[PBEsol+D3(BJ)] In3GaP4 (R3m), -0.8% biaxial strain in the (0001) plane: atomic volume = 24 Å^3/atom
[PET-OMat-S (machine-learned potential)] ZrNiH2 (Cmmm): enthalpy of formation = -0.3 eV per atom
[LDA] BaSrTi2O6 (P4/mmm), on the lattice of BaSrHf2O6: theoretical Eg^dir = 1.582 eV [observed: BaSrTi2O6 (alloy, Pm-3m): smallest direct gap 3.96 eV (film, optical transmittance)]
[PET-OMAD-S (machine-learned potential)] tetragonal CaPbS2 (P4/mmm): polycrystalline shear modulus in the Voigt-Reuss-Hill approximation = 31.32 GPa, polycrystalline Young's modulus (Hill) = 79.32 GPa, stiffness matrix element C11 = 96.90 GPa, stiffness matrix element C12 = 54.03 GPa, stiffness matrix element C13 = 17.43 GPa, stiffness matrix element C33 = 137.2 GPa
[RPBE] rhombohedral PtAu (R-3m): atomic volume = 17 Å^3/atom
[r2SCAN+rVV10] hexagonal ReMoTe4 (P-6m2): theoretical band-gap energy = 0.0 eV
[r2SCAN] orthorhombic Hf4ZrN5 (Immm), (001) biaxial strain, ε = +0.5%: first-shell Hf bond distance (max.) = 2.276 Å, strain component in the direction normal to (001) = -0.377 %
[LDA] TaWS4, sheet, strained +1.5% along both in-plane axes: work function = 6.2 eV